Calculated properties

compound & symmetry & system & method & remark & result & measured \\
\hline
orthorhombic Hg2Cd4S5Te & C222 & neutral S(Hg) center, 24-atom supercell, referenced to the pure elements & r2SCAN & - & ΔEf 2.22 eV & - \\
orthorhombic Pd2Ni2PtZr & Imm2 & - & HISS & - & polycrystalline shear wave velocity 2.594 km/s; elastic-constant Debye temperature TD 356.9 K & - \\
monoclinic Al5InP4As2 & Pm & neutral v(P) center (site 2 of 4), 24-atom supercell, referenced to the pure elements & PET-MAD-S 1.6 (machine-learned potential) & - & ΔEf 4.33 eV & - \\
tetragonal Au2Mg4Ca & P4_2/mnm & - & PBEsol & - & electronic density of states near the Fermi level (within about 0.4 eV) 0.413 states/eV per atom & - \\
orthorhombic Co2NbScSb2 & Pmn2_1 & - & SOGGA & doubtful: it includes the strain energy of another functional's geometry & formation enthalpy -0.67 eV/atom & - \\
tetragonal Pd2BaGeAs & I4/mmm & (100) surface plane, t_film = 6.6 Å & r2SCAN & doubtful & electronic density of states near the Fermi level (within about 0.2 eV) 0.517 states/eV per atom & - \\
Rb2PtH6 & Fm-3m & (110) surface, 6.0 Å film & HSE06 & - & γ_surf 0.18 J/m² & - \\
orthorhombic Cu2CaO3 & Pmmn & F(O) center (4-fold site), 1 out of 24 & PBEsol & - & ΔE_sub -0.63 eV & - \\
orthorhombic Mo3GeSi5 & Imm2 & (010) surface plane, t_film = 14.4 Å & PBEsol & - & workfunction 4.81 eV & - \\
orthorhombic Al2CuPSe2 & F222 & - & PBEsol & doubtful: it relaxed to a cell whose proportions differ from the given one's by over 8% & V/N 21.1 Å³/atom & - \\
trigonal ZrSc2Ba3O9 & P-3m1 & - & MACE-MPA-0 (machine-learned potential) & - & formation enthalpy -3.08 eV/atom & - \\
monoclinic AuRbCl4 & C2/c & Pt(Au) center, 1 out of 6 & N12-SX & doubtful & calculated max. energy gap near EF 1.529 eV & undoped AuRbCl4 (layered ABX4 type, monoclinic, C2/c): optical gap = 2.37 eV (powder absorption spectroscopy) \\
trigonal Re2NiO8 & P-3m1 & - & r2SCAN+rVV10 & doubtful & lattice parameter c 5.979 angstrom & c = 6.141 Å (single crystal, 295 K, single-crystal X-ray diffraction) \\
tetragonal RhMn4Ta5 & P4/mmm & (110) surface plane, t_film = 8.5 Å & r2SCAN+rVV10 & - & workfunction 4.73 eV & - \\
rhombohedral Co4Ir3 & R3m & Ru(Co) center (site 3 of 4), with 6.25% ruthenium & r2SCAN & - & electronic density of states near the Fermi level (within about 0.4 eV) 1.001 states/eV per atom; near-EF spin polarization -33.59 %; net spin magnetic moment per cell 31.37 μB; max. atomic spin moment ms 1.983 μB & - \\
Fe2P-type Pt2Ge & P-62m & - & WC & doubtful: it includes the strain energy of another functional's geometry & formation enthalpy -0.36 eV/atom & - \\